Simulation summary

| formula | space group | case | functional | remark | result | experimental value |
|---|---|---|---|---|---|---|
| trigonal dysprosium oxysulfide (Dy₂O₂S) | P3̄m1, no. 164 | - | DFT-r2SCAN | - | lattice contribution to the thermal conductivity at 300 K, maximized over direction (Boltzmann equation, r2SCAN functional) 17.79 W m⁻¹ K⁻¹ | - |
| Ba6Gd2W3O18 | R-3 | - | DFT-r2SCAN | - | ρ 7.52 g/cm3; signed distance to the hull of all other phases (positive above) -13 meV/atom; cohesive energy (E_coh) 6.38 eV/atom | - |
| GaGeAs | P41212 | (111) surface | DFT-r2SCAN | - | surface energy per unit area 0.83 J/m^2 | - |
| orthorhombic strontium tetraborate (SrB₄O₇) | Pmn2₁, no. 31 | - | DFT-r2SCAN | - | G-modulus 131 GPa; E-modulus 310 GPa | - |
| monoclinic Tb₁₁CdAuGe₈Si₃O₄₂ | C2/m, no. 12 | - | DFT-r2SCAN | 4f moments left out | net spin moment 0.00 μB/atom | - |
| TiWRe2 | Fm-3m | - | Meep, on r2SCAN | - | photomask dense-line image contrast 90.6 %; reticle-induced offset in best focus between two pitches 11.8 nm | - |
| tetragonal TaW₂ | P4₂/mmc, no. 131 | - | DFT-r2SCAN | - | net spin moment 0.00 μB/atom | - |
| tetragonal MgWC₂ | I4̄2d, no. 122 | - | DFT-HSE06 | - | atomic volume 14.0 Å3/atom | - |
| orthorhombic La₃SbO₃ | Pnma, no. 62 | - | DFT-r2SCAN | - | incompressibility 87 GPa | - |
| rhombohedral K₄Pt | R3̄m, no. 166 | - | r2SCAN+rVV10 | - | atomic volume 49.5 Å3/atom | - |
| GdOBr | P4/nmm | - | r2SCAN+rVV10 | - | incompressibility 40 GPa | - |
| cubic Y₂Pd₂O₇ | Fd3̄m, no. 227 | - | DD-r2SCANH with spin-orbit coupling | - | DD-r²SCANH E_g(min. direct) − E_g(fundamental) 0.44 eV | - |
| monoclinic Nb₄C₃O₂ | Cm, no. 8 | - | DFT-r2SCAN | - | atomic volume 11.9 Å3/atom | - |
| tetragonal Li₂BaSnS₄ | I4̄2m, no. 121 | - | DFT-HSE06 | - | calculated minimum direct band gap 3.58 eV; calculated E_g^SOC 3.58 eV | band gap 3.07 eV (powder), band gap 3.07 eV (tetragonal) |
| LuBiCl6 | R3 | - | DFT-PBEsol | - | G-modulus 2 GPa; E-modulus 6 GPa | - |
| AgGeSbSe3 | Cc | - | HSEsol | - | calculated bandgap 1.04 eV | - |
| Be4Si11H21 | P-1 | gap: HSE06 | the Bethe-Salpeter equation (on r2SCAN's bands, from HSE06's gap) | - | excitation energy of the lowest bright exciton (using the HSE06 band gap) 2.83 eV | - |
| ScSi | I41/amd | spin-orbit: if heavy | phonons alone in r2SCAN, at 300 K | - | phonon contribution to the electrical resistivity at 300 K 37.75 micro-ohm cm; r2SCAN electron mean free path at 300 K, including any spin-orbit correction 5.6 nm | ScSi (Cmcm): resistivity 30 μΩ cm (293 K) |
| orthorhombic Ti₂GeO₆ (110) | Pnnm, no. 58 | - | DFT-r2SCAN | - | surface energy per unit area 1.13 J/m^2 | - |
| orthorhombic GdRuBe₂B₂ | Pbam, no. 55 | - | DFT-r2SCAN | - | net spin moment 1.10 μB/atom | - |
| monoclinic Pt₇AsS₁₃ | P2/m, no. 10 | - | DFT-r2SCAN | - | ρ 7.23 g/cm3; signed distance to the hull of all other phases (positive above) 17 meV/atom; cohesive energy (E_coh) 4.30 eV/atom | - |
| orthorhombic InSnGeAs | Pmn2₁, no. 31 | - | r2SCAN+rVV10 | - | E_form -0.14 eV/atom | - |
| rhombohedral PbBi₃ | R3̄m, no. 166 | - | r2SCAN+D4 | - | resistivity–MFP product 31.0 10⁻¹⁶ Ω m²; best-axis ρλ product 29.0 10⁻¹⁶ Ω m²; ρλ along the worst axis 36.1 10⁻¹⁶ Ω m²; majority-minus-minority spin polarisation of the current 0.00 % | - |
| PbTiS3 | Pnma | - | DFT-r2SCAN | - | ρ 5.28 g/cm3; signed distance to the hull of all other phases (positive above) 14 meV/atom; cohesive energy (E_coh) 4.42 eV/atom | PbTiS3 (tetragonal): density 5.74 g/cm³ (calculated from X-ray cell) |